DFT results

With DFT-PBE, we obtain for lutetium scandium iridium sulfide (Lu5Sc2Ir2S2) in Imm2 a ΔE_f of -1.11 eV per atom.
Calculations on tetragonal Heusler Rh2FeSn with DFT-PBE yield a ΔE_f of -0.28 eV per atom.
With DFT-PBE, we obtain for Mg2Hf5W5Rh6 intermetallic in P-3m1 a ΔE_f of -0.52 eV per atom.
Calculations on potassium thallium lutetium oxide (KTlLu2O4) in R-3m with DFT-PBE yield a ΔE_f of -2.52 eV per atom.
Calculations on Cr3O2F5 in C2/c with r2SCAN+U yield a ΔE_f of -2.71 eV per atom.
With DFT (r2SCAN), we obtain for U3Si2 in P4/mbm a ΔE_f of -0.27 eV per atom. As measured, U3Si2 (P4/mbm) has a formation enthalpy of -170.3 kJ/mol (tetragonal).
Calculations on Pd2VGa intermetallic in I4/mmm with DFT (r2SCAN) yield a ΔE_f of -0.47 eV per atom.
With DFT (r2SCAN), we obtain for V2Co3Si in P63/mmc (no spin) a ΔE_f of -0.24 eV per atom.
With r2SCAN+rVV10, we obtain for cesium bismuth indium iodide (Cs2BiInI6) in Fm-3m a ΔE_f of -1.03 eV per atom.
With DFT-PBE, we obtain for Np3Zr3Ru4Bi2 in P4/mmm a ΔE_f of -0.28 eV per atom.
With DFT (r2SCAN), we obtain for rubidium osmium arsenide (Rb2OsAs2) in Ibam a ΔE_f of -0.32 eV per atom.
With r2SCAN+U, we obtain for barium nickel tungsten oxide (Ba2NiWO6) in P-3m1 a ΔE_f of -2.48 eV per atom.
With r2SCAN+rVV10, we obtain for uranium osmium antimonide (U3Os3Sb4) in I-43d (without spin polarization) a ΔE_f of -0.17 eV per atom.
Calculations on Na2LiBO3 in P21/m with DFT (r2SCAN) yield a ΔE_f of -2.22 eV per atom.
With DFT (r2SCAN), we obtain for uranium gallium germanide (UGaGe) in Cc a ΔE_f of -0.38 eV per atom.
With r2SCAN+rVV10, we obtain for K5CoO2S in P4/mmm a ΔE_f of -1.25 eV per atom.
Calculations on V2CAs2 in R-3m with r2SCAN+rVV10 yield a ΔE_f of -0.43 eV per atom.
Calculations on potassium lanthanum niobium oxide (KLa2NbO6) in C2/m with DFT (r2SCAN) yield a ΔE_f of -3.29 eV per atom.
Calculations on Ti3B4 in Immm with DFT-PBE yield a ΔE_f of -0.94 eV per atom.
Calculations on calcium manganese scandium oxide (Ca3Mn4Sc2O11) in Cm with r2SCAN+U yield a ΔE_f of -2.83 eV per atom.
With r2SCAN+U, we obtain for silver cobalt chromium oxide (Ag2CoCrO4) in P-3m1 a ΔE_f of -1.28 eV per atom.
Calculations on Ca3PrPd2Hg2 in P4/mmm with DFT (r2SCAN) yield a ΔE_f of -0.62 eV per atom.
With r2SCAN+U, we obtain for Cr2O3(SO4)2 in P-1 a ΔE_f of -1.55 eV per atom.
With r2SCAN+U, we obtain for Cr3MoO8 in Cmmm a ΔE_f of -2.14 eV per atom.
With DFT-PBE, we obtain for Co2TiGa in Fm-3m a ΔE_f of -0.52 eV per atom. When it is measured, the formation enthalpy is -217 kJ/mol (give or take 0.027, at 298 K, by direct synthesis calorimetry).
Calculations on KIrCl2F4 in P4_2/mcm with DFT (r2SCAN) yield a ΔE_f of -1.73 eV per atom.
With r2SCAN+U, we obtain for hafnium vanadium fluoride (Hf2VF10) in Pmmm a ΔE_f of -3.76 eV per atom.
Calculations on neodymium chromium nitride (Nd2CrN3) in Immm with DFT (r2SCAN) yield a ΔE_f of -1.29 eV per atom.
Calculations on cesium palladium chromium sulfide (Cs2Pd2CrS4) in Cmcm with DFT-PBE yield a ΔE_f of -0.79 eV per atom.
With r2SCAN+rVV10, we obtain for VO(OH) in Pmn21 a ΔE_f of -2.10 eV per atom.
With r2SCAN+rVV10, we obtain for NaGeCl3 in Pnma a ΔE_f of -1.44 eV per atom.
Calculations on Pd2IBrCl2 in P1 with r2SCAN+rVV10 yield a ΔE_f of -0.50 eV per atom.